First-principles data

In2GaAlSb4 in Pm / GW (G0W0 from HSE06) / calculated Eg^dir 0.646 eV
CdHg3ZnTe5 in R3m / PBE0 / calculated Eg^dir 0.976 eV
CsRbNaAlH6 in F-43m, +1% biaxial strain parallel to (001), zero out-of-plane strain / HISS / calculated Eg^dir 4.076 eV
K2TeS2 in Cmc21 / HISS / calculated Eg^dir 2.352 eV / directionally averaged hole effective mass (harmonic mean) 1.087 m_0 / isotropic shear modulus μ (Hill approximation) 9.09 GPa / Hill Young's modulus EH 23.55 GPa / Poisson's ratio (Voigt–Reuss–Hill average) 0.295 / longitudinal acoustic velocity (polycrystalline average) 3.231 km/s
AgAlGeO4 in I-4 / HSE06 hybrid DFT / calculated Eg^dir 3.916 eV
WMo3SSe7 in P3m1, at 1.5 GPa / GW (G0W0 from r²SCAN) / calculated Eg^dir 1.383 eV
Rb2OsO2F4 in C2/m, +2.25% shear strain between [010] and [100] / HISS / calculated Eg^dir 4.196 eV
Mg2Zn2S3Te in P3m1, at 2 GPa / r²SCAN0 / calculated Eg^dir 2.112 eV
CaSc2ZrO6 in R3, shear strain of +3.6% between the [11-20] and [0001] directions / GLLB-SC / calculated Eg^dir 7.707 eV
Cs2LiScCl6 in Fm-3m / GW (G0W0 from HSE06) / calculated Eg^dir 7.501 eV
K2PbSe2O8 in R-3m / DFT-LDA / calculated Eg^dir 3.926 eV
MgP4 (magnesium tetraphosphide) in P21/c / HSE06 hybrid DFT / calculated Eg^dir 1.358 eV
Zr2TiSiO8 in C222 / TPSS / calculated Eg^dir 2.738 eV
Sc2AlGaN4 in R3m / DFT (PBEsol) / calculated Eg^dir 1.392 eV
MgSc2GeN4 in I-42m, at the lattice parameters of MgSc2SiN4 / TASK / calculated Eg^dir 4.218 eV
TiIrZnAl in F-43m, -2% uniaxial strain parallel to [111] / MS0 / calculated Eg^dir 0.907 eV
Hf2TeSe4S2 in C2 / HSE06 hybrid DFT / calculated Eg^dir 2.300 eV / directionally averaged hole effective mass (harmonic mean) 0.483 m_0
K4CdP2 in R-3m / DD-RSH-CAM / calculated Eg^dir 2.118 eV
Cs6OTe2 in P-3m1 / SOGGA11-X / calculated Eg^dir 3.790 eV
Mg4ZnO5 in I4/m, +0.5% biaxial strain in the (100) plane / DFT (PBEsol) / calculated Eg^dir 3.782 eV
KBC in P63/mmc / HSEsol / calculated Eg^dir 1.575 eV / median optical excitation energy 3.567 eV
zinc-blende aluminium antimonide, (110) biaxial strain, ε = +1.5% / DD-PBE0 / calculated Eg^dir 1.699 eV; vs observed: unstrained AlSb (F-43m): smallest direct gap 2.3 eV
GaAl4N5 in I4/m, +1.5% uniaxial strain parallel to [001] / GW (G0W0 from r²SCAN) / calculated Eg^dir 5.553 eV
In2SbGaAlAs5 in Cm, +1.5% uniaxial strain along [001] / AM05 / calculated Eg^dir 0.663 eV
BaRuNiO6 in P312 / HSE06 hybrid DFT / calculated Eg^dir 1.545 eV
Ba2Ca2As2O in I4/mmm / HSE06 hybrid DFT / calculated Eg^dir 1.144 eV
MgGaAlO4 in R3m / TASK / calculated Eg^dir 4.973 eV
BSi2P in I-42d / HSE06 hybrid DFT / calculated Eg^dir 1.025 eV
CdZn3O4 in P-4m2 / GW (G0W0 from r²SCAN) / calculated Eg^dir 1.548 eV; vs observed: CdZn3O4 (alloy, P63mc): band gap 2.46 eV (film, near-band-edge luminescence)
Mg2SSe in R-3m / r²SCAN-L / calculated Eg^dir 3.201 eV
BaSrTe2 in R-3m, +1.5% uniaxial strain parallel to [11-20] / RS-DDH / calculated Eg^dir 3.245 eV
2H delafossite copper(I) aluminate, at 12 GPa / DD-RSH-CAM / calculated Eg^dir 4.953 eV